{"formula": "Si4Ge3Sn", "sg": "P3m1", "case": "neutral Ge vacancy (next to 4 Si), 32-atom cell", "xc": "DFT-LDA", "density of states within about 0.4 eV of the Fermi level [states/eV per atom]": 0.197}
{"formula": "hexagonal Ba2Ag2CS", "sg": "P-6m2, hexagonal", "case": "As_C center, 1-in-4 replacement", "xc": "DFT (PBEsol)", "lattice constant a [Å]": 4.348, "lattice constant c [Å]": 8.789, "mean distance from the doped site to its 3 nearest neighbours [Å]": 2.757, "change in volume per atom [%]": 3.690}
{"formula": "trigonal Ga2AsSb (11-20) surface", "sg": "P3m1, trigonal", "case": "6.3 Å slab", "xc": "r2SCAN meta-GGA", "computed smallest direct gap [eV]": 1.191, "lab value": "bulk GaAs0.5Sb0.5 (alloy, F-43m): band gap = 0.81 eV"}
{"formula": "L12 LiAu3 (111) surface", "case": "4.6 Å slab", "xc": "revPBE", "remark": "doubtful", "density of states within about 0.2 eV of the Fermi level [states/eV per atom]": 0.201}
{"formula": "NbW2S6", "case": "Bi_S center (next to 1 Nb and 2 W) in a sheet, 1-in-30 replacement", "xc": "r2SCAN meta-GGA", "remark": "doubtful", "work function [eV]": 5.84}
{"formula": "tetragonal Fe2CoNi", "sg": "P4/mmm, tetragonal", "case": "Au_Co center, dopant: Au, 25%", "xc": "DFT (PBE)", "density of states within about 0.4 eV of the Fermi level [states/eV per atom]": 0.879, "spin polarisation near the Fermi level [%]": -46.41, "net spin moment of the cell [μB]": 27.96, "largest spin moment on one atom [μB]": 2.591}
{"formula": "cubic CaTaO3", "sg": "Pm-3m, cubic", "xc": "DFT (PBEsol)", "density of states within about 0.4 eV of the Fermi level [states/eV per atom]": 0.253}
{"formula": "La2SeO6", "sg": "C2/c", "xc": "AM05", "remark": "doubtful", "hole mass (harmonic mean over directions) [m_e]": 3.056}
{"formula": "monoclinic Ni3CuAuAg3Sn4", "sg": "P2/m, monoclinic", "xc": "DFT (PBE)", "density [g/cm³]": 9.510, "mean distance to the nearest neighbour [Å]": 2.642, "lattice constant a [Å]": 6.425, "lattice constant b [Å]": 4.128, "lattice constant c [Å]": 8.349, "β of the conventional cell [°]": 103.1}
{"formula": "antifluorite Rb2Se", "sg": "Fm-3m", "case": "(111) surface, 9.2 Å film", "xc": "HSE06@PBE", "computed band gap [eV]": 2.56}
{"formula": "rhombohedral NiAgAl2 (11-20) surface", "sg": "R-3m, rhombohedral", "case": "4.2 Å slab", "xc": "DFT (PBE)", "density of states within about 0.2 eV of the Fermi level [states/eV per atom]": 0.709}
{"formula": "GeBiSbTe4", "case": "neutral V_Ge center in a sheet, supercell size: 28 atoms, reference: pure elements", "xc": "DFT (PBE)", "remark": "doubtful: it includes the strain energy of another functional's geometry", "formation energy [eV]": 1.52}
{"formula": "tetragonal Bi2O2Se (100) surface", "sg": "I4/mmm, tetragonal", "case": "7.7 Å slab", "xc": "DFT (PBEsol)", "surface energy [J/m2]": 0.58}
{"formula": "monoclinic CoAl6", "sg": "C2/m, monoclinic", "xc": "MACE-MPA-0 (machine-learned potential)", "bulk modulus [GPa]": 103}
{"formula": "trigonal LiNbO3 (11-20) surface", "case": "7.7 Å slab", "xc": "HSE06@PBE", "computed smallest direct gap [eV]": 4.779, "lab value": "bulk LiNbO3 (R3c): smallest direct gap = 4.12 eV (optical absorption)"}
{"formula": "Cd3Se2Te", "sg": "P3m1", "case": "(11-20) surface, 4.5 Å film", "xc": "HSE06@PBE", "computed band gap [eV]": 2.61}
{"formula": "beta-Si3N4 (0001) surface", "case": "7.3 Å slab", "xc": "PET-MAD-S 1.6+D3(BJ) (machine-learned potential)", "surface energy [J/m2]": 3.23, "lab value": "Si3N4 (phase not stated): mean surface energy = 1.8 J/m² (clean powder)"}
{"formula": "cubic CdO (001) surface", "sg": "Fm-3m, cubic", "case": "14.1 Å slab", "xc": "r²SCAN+D3(BJ)", "ionization energy [eV]": 5.01}
{"formula": "GeSi3O8", "sg": "Cmmm", "case": "neutral Si vacancy (site 1 of 2), 24-atom cell, from the pure elements", "xc": "SevenNet-0+D3(BJ) (machine-learned potential)", "formation energy [eV]": 15.32}
{"formula": "tetragonal NaMgAs (001) surface", "sg": "P4/nmm, tetragonal", "case": "21.6 Å slab", "xc": "HSE03", "computed smallest direct gap [eV]": 1.490}
{"formula": "orthorhombic Pb3ZrTi2O9", "sg": "Cmm2, orthorhombic", "case": "neutral V_O center (next to 2 Ti), supercell size: 30 atoms, reference: pure elements", "xc": "DFT (PBE)", "formation energy [eV]": 4.66}
{"formula": "orthorhombic Pb2TiSnO6", "sg": "Amm2, orthorhombic", "case": "neutral V_O center (site 2 of 5), supercell size: 30 atoms, reference: pure elements", "xc": "MACE-MPA-0+D3(BJ) (machine-learned potential)", "formation energy [eV]": 3.24}
{"formula": "SiGe3", "sg": "P-4m2", "case": "As substituting for Si, 1 in 8", "xc": "DFT (PBEsol)", "lattice constant a [Å]": 3.982, "lattice constant c [Å]": 5.621, "mean distance from the doped site to its 4 nearest neighbours [Å]": 2.506, "change in volume per atom [%]": 1.255}
{"formula": "hexagonal LiPt", "sg": "P-6m2, hexagonal", "case": "neutral V_Pt center, simulation box of 36 atoms", "xc": "DFT (PBE)", "remark": "doubtful", "density of states within about 0.4 eV of the Fermi level [states/eV per atom]": 0.355}
{"formula": "GaSe", "sg": "P63/mmc", "case": "(11-20) surface, 13.4 Å film", "xc": "r2SCAN meta-GGA", "remark": "doubtful: it includes the strain energy of another functional's geometry", "surface energy [J/m2]": 0.34}
{"formula": "ZnSnN2", "sg": "R3m", "case": "(11-20) surface, 5.1 Å film", "xc": "DFT (PBEsol)", "electron affinity [eV]": 4.88}
{"formula": "rhombohedral ScAl2GaO6", "sg": "R3, rhombohedral", "xc": "SevenNet-0 (machine-learned potential)", "shear modulus (Hill average) [GPa]": 94.60, "Young's modulus (Hill average) [GPa]": 246.0, "elastic constant C11 [GPa]": 356.9, "elastic constant C12 [GPa]": 160.8, "elastic constant C13 [GPa]": 121.8, "elastic constant C33 [GPa]": 330.1}
{"formula": "CsCl-type RuAl", "case": "Hg_Al center, 1-in-16 replacement", "xc": "DFT-LDA", "substitution energy [eV]": 3.26}
{"formula": "MnP-type PtGe", "sg": "Pnma", "case": "(001) surface, 15.2 Å film", "xc": "r2SCAN meta-GGA", "work function [eV]": 4.72}
{"formula": "Al2Cu", "sg": "C2/m", "xc": "DFT (PBE)", "shortest distance between two atoms [Å]": 2.613}
{"formula": "hexagonal NbCu", "sg": "P6_3/mmc, hexagonal", "case": "Sc_Nb center, 1-in-16 replacement", "xc": "DFT (PBEsol)", "substitution energy [eV]": -1.06}
{"formula": "h-ZrRuP (10-10) surface", "case": "16.7 Å slab", "xc": "r2SCAN meta-GGA", "density of states within about 0.2 eV of the Fermi level [states/eV per atom]": 0.607}